DFT results

| crystal | symmetry | system | experiment | method | theoretical min. direct gap [eV] |
|---|---|---|---|---|---|
| GaAl2BP4 (11-20) | P3m1 | 3.7 Å thin film | - | HSE06 hybrid DFT | 2.084 |
| ZnAlAsS (11-20) | R3m | 9.8 Å thin film | - | N12 | 2.017 |
| ordered NaCl0.8Br0.2 (010) | C2/m | 4.0 Å thin film | - | HISS | 6.037 |
| SrAl2Ge2O8 | P-3 | - | - | HSE06 hybrid DFT | 5.861 |
| ordered Sn0.5Ge0.5Te (010) | Cm | 8.6 Å thin film | - | HISS | 1.013 |
| zinc bismuth oxide ZnBi2O6 | P-31m | (10-11) surface, 9.7 Å thin film | bulk ZnBi2O6 (P42/mnm): band gap 1.7 eV (powder, optical band gap) | optPBE-vdW | 0.310 |
| ordered Cd0.2Hg0.8S (010) | Cm | 4.2 Å thin film | - | HSE06 hybrid DFT | 2.192 |
| ordered GaP0.5As0.5 | - | film, in (110) orientation,, about 10 Å thick, with antimony in place of the outermost arsenic | - | HISS | 1.364 |